Calculated properties

CdHgMg2Se4 in Pmm2 was studied in PBE (remark: doubtful), where its static dielectric constant equals 11.7.
ordered Mg0.2Zn0.8O in No. 12 (-1.5% biaxial strain in the (001) plane) was studied in r2SCAN, where its static dielectric constant equals 20.1.
Within PBEsol, ordered Mg0.75Cd0.25O in No. 221 (-1% biaxial strain in the (001) plane) is found to have a static dielectric constant of 18.0.
Within PBE+D3(BJ), 2H-plumbous iodide (-0.75% biaxial strain in the (0001) plane) is found to have a static dielectric constant of 16.0. As measured, unstrained PbI2 (P-3m1) has a static permittivity of 20.8 (at 0.5-1 MHz).
Ca2H3NO6 in P-62m was studied in PBEsol, where its static dielectric constant equals 10.7.
LiNaClBr in R3m (+1.5% biaxial strain in the (0001) plane) was studied in PBE, where its static dielectric constant equals 16.4.
BeLiAs in No. 129 (+2.25% biaxial strain in the (110) plane, other dimensions held) was studied in PBE, where its static dielectric constant equals 17.9.
PbSiO3 in Pm-3m was studied in PBE (remark: doubtful), where its static dielectric constant equals 119.7.
Within PBEsol, ordered Ge0.75Si0.25O2 in No. 10 is found to have a static dielectric constant of 13.1.
Within PBEsol, rock-salt calcium monoselenide in No. 225 (+1.2% uniaxial strain along [111]) is found to have a static dielectric constant of 12.1. When unstrained CaSe (Fm-3m) is measured, the static permittivity is 7.8.
ordered Mg2Sn0.5Si0.5O4 in No. 216 (+1.5% biaxial strain in the (001) plane) was studied in PBE, where its static dielectric constant equals 10.6.
Within r2SCAN, zinc-blende gallium mononitride is found to have a static dielectric constant of 10.0. In experiments on it, the static permittivity is 9.3 (zincblende).
Within PBE, rock-salt silver monochloride (+1.6% uniaxial strain along [001]) is found to have a static dielectric constant of 16.4. Measurements on unstrained AgCl (Fm-3m) find a static permittivity of 11.2 (298 K).
low cristobalite (silicon(IV) oxide) was studied in r2SCAN, where its static dielectric constant equals 3.9. Experiment gives SiO2 (P41212) a static permittivity of 3.81 (cristobalite, ceramic, microwave frequency).
Within PBEsol, rock-salt lithium chloride in No. 225 (-1% biaxial strain in the (001) plane) is found to have a static dielectric constant of 11.2. In experiments on unstrained LiCl (Fm-3m), the static permittivity is 11.95 (tabulated).
ordered In0.25Al0.75P0.5As0.5 in No. 6 (+2.4% biaxial strain in the (001) plane, other dimensions held) was studied in PBE (remark: doubtful), where its static dielectric constant equals 12.9.